Calculated properties

BaCaSe$_2$ (space group P6$_3$/mmc, No. 194) | r2SCAN (remark: without LO-TO splitting) | highest phonon wavenumber at q = 0 (without LO–TO splitting): 244 cm⁻¹
TiRu2Pt2Al3 (space group P4mm) | MACE-MPA-0 (machine-learned potential) | bulk modulus B$_0$: 202 GPa
BP (space group R-3m) | LDA | calculated minimum vertical band gap: 2.373 eV [experimental value: BP (F-43m): smallest direct gap = 4.25 eV (film, photo- and electroreflectance)]
NbW (space group Fd$\bar{3}$m, No. 227) | PET-OMat-S (machine-learned potential) | formation energy: -0.04 eV per atom
SiZr$_5$ (space group R32, No. 155) | PBEsol | calculated VBM–CBM gap: 0.00 eV
wolframite-type MoNiO$_4$, [100] axis strained by +2.4%, remaining dimensions unchanged | r2SCAN (remark: not the ground state) | lowest optical phonon frequency at Γ (imaginary shown as negative): 99.66 cm⁻¹
Ag$_2$H$_2$OS (space group Pmn2$_1$, No. 31) | B3LYP | calculated minimum vertical band gap: 2.531 eV
AgCsRbSb (space group Ama2, No. 40) | PBEsol | bulk modulus B$_0$: 16 GPa
In2NAs (space group P-4m2), -2.4% biaxial strain in the (001) plane | LDA | V/N: 20.4 A^3/atom
CoGe$_2$ (space group C2/m, No. 12) | PET-OMat-S (machine-learned potential) | V/N: 14.8 A^3/atom
ZnSeSC2O6F6 (space group R3) | rVV10 | G$_{VRH}$: 10.84 GPa | aggregate Young's modulus Y (VRH): 27.07 GPa | highest Γ-point phonon frequency of the simulation cell: 1129 cm⁻¹ | mixing enthalpy with respect to R$\bar{3}$ ZnS$_2$C$_2$O$_6$F$_6$ and R$\bar{3}$ ZnSe$_2$C$_2$O$_6$F$_6$: 1.313 meV atom⁻¹ | VRH Poisson's ratio: 0.248
CrPt$_{10}$W (space group I4/mmm, No. 139) | MACE-MPA-0 (machine-learned potential) | V/N: 15.4 A^3/atom
Co$_2$Ga$_2$LaZr (space group P$\bar{3}$m1, No. 164) | PBEsol | bulk modulus B$_0$: 103 GPa
InAlP2 (space group P-4m2), +3% biaxial strain in the (001) plane | r2SCAN | cell length a: 4.134 Å | c: 5.503 Å | mass density: 3.597 g/cc | average distance from each atom to its closest neighbor: 2.449 Å | shortest In–neighbor distance in the first coordination shell: 2.558 Å | d$_{max}$ from In to its first coordination shell: 2.558 Å
Ba2CdIn (space group Immm) | BEEF-vdW | density of states within about 0.4 eV of the Fermi energy: 0.748 states/eV per atom
Sn4SSe2Te (space group P2/m) | LDA (remark: without LO-TO splitting) | highest phonon wavenumber at q = 0 (without LO–TO splitting): 161 cm⁻¹
Ga2SSe2 (space group Cc) | PBEsol | lowest optical phonon frequency at Γ (imaginary shown as negative): 55.24 cm⁻¹ | direction-averaged optical dielectric constant: 7.340 | long-wavelength index of refraction (isotropic average): 2.709
MgSSeTeZn$_2$ (space group Cm, No. 8) | HSE06 | θ$_D$ from elastic constants: 262.8 K
As$_3$Ba$_2$Fe$_2$Rh$_2$Sb (space group C2, No. 5) | MACE-MPA-0 (machine-learned potential) | formation energy: -0.60 eV per atom
Pt3Zn5 (space group Cmmm) | MACE-MPA-0 (machine-learned potential) | bulk modulus B$_0$: 140 GPa
AuCs$_5$O$_2$S (space group P4/mmm, No. 123) | r2SCAN | formation energy: -1.15 eV per atom
cristobalite-type GeO$_2$ (space group P4$_1$2$_1$2, No. 92) | PBEsol | V/N: 14.9 A^3/atom [experimental value: GeO2 (P42/mnm): volume = 9.26 Å³/atom (diffraction)]
CGe$_3$Si$_2$ (space group Cm, No. 8) | LDA | V/N: 17.2 A^3/atom
BeCdSe2 (space group Pmc21) | OFR2 | directionally averaged hole effective mass (harmonic mean): 0.410 m_0